With r²SCAN+rVV10, we obtain for tetragonal CdCu$_2$SiS$_4$ [I-42m] a bulk modulus B$_0$ of 85 GPa.
With r²SCAN, we obtain for tetragonal Al$_2$ZnMg$_6$Ag$_3$Te$_{12}$ [I-42m] a formation energy per atom of -0.69 eV atom⁻¹.
With r²SCAN, we obtain for wurtzite BeSe [P63mc] a shear modulus G of 56 GPa and a tensile modulus of 136 GPa.
With RPBE, we obtain for monoclinic ordered Li$_3$Rh$_2$Pd$_2$Pt$_2$Ge$_{1.5}$Si$_{1.5}$ (100) [C2/m] an O adsorption energy (RPBE) of 0.05 eV, a CO adsorption energy (RPBE) of -0.97 eV and a ΔE(*O) − ΔE(*CO) (GGA-RPBE) of 1.03 eV.
Calculations on rhombohedral Sn$_2$Li$_2$Te$_3$ [R-3m] with r²SCAN yield a formation energy per atom of -0.62 eV atom⁻¹.
With r²SCAN+rVV10, with faces that a learned potential relaxed and DFT didn't, we obtain for Li9Sr2Cu19 [P-3m1] an E$_f$ (5 nm NP, from slabs relaxed by MLIP, not DFT) of 0.120 eV atom⁻¹.
With PBEsol, we obtain for the (112) surface of Y2Pd [Pnma] a surface energy σ of 1.17 J/m².
Calculations on triclinic ordered LiSr$_{0.75}$Ca$_{0.25}$Ga$_{0.75}$Al$_{0.25}$N$_2$ [P-1] with an estimate of Ce³⁺'s light (r²SCAN+U ΔSCF and a learned potential's force constants, scaled to measurement) yield a predicted energy of the 5d–4f luminescence of Ce³⁺ of 1.62 eV.
With r²SCAN+rVV10, we obtain for orthorhombic Be$_3$ZnSe$_4$ (210) [Pmn2$_1$] a surface energy σ of 0.60 J/m².
Calculations on hexagonal PdCo$_3$ [P6$_3$/mmc] with r²SCAN yield a shear modulus G of 79 GPa and a tensile modulus of 210 GPa.
With r²SCAN, we obtain for hexagonal GaBe$_3$Ti$_2$ (0001) [P6$_3$/mmc] (slab: large) a r2SCAN-calculated chlorine adsorption energy ΔE_Cl of -2.05 eV, a *OH adsorption energy ΔE from r2SCAN of -2.20 eV and a r2SCAN adsorption energy of Cl relative to that of OH of 0.16 eV.
With r²SCAN, we obtain for monoclinic CdCu$_2$GeTeS$_3$ (001) [Cm] a surface energy σ of 0.32 J/m².
Calculations on hexagonal AgAc$_2$PO$_2$ [P6$_3$/mmc] with r²SCAN yield a calculated band gap of 0.48 eV.
Calculations on hexagonal TaTi$_4$O$_2$ [P6$_3$/mmc] with r²SCAN yield a formation energy per atom of -1.65 eV atom⁻¹.
Calculations on Ti3PtC2 [P63/mmc] with PBEsol yield a mass density of 8.46 g/cm³, an energy relative to the most stable decomposition products of 34 meV/atom and a density of states at the Fermi level of 0.61 per eV per atom.
With PBEsol, we obtain for triclinic Bi$_4$Ge$_5$BO$_{17}$F [P1] a mass density of 6.23 g/cm³ and an energy relative to the most stable decomposition products of 52 meV/atom.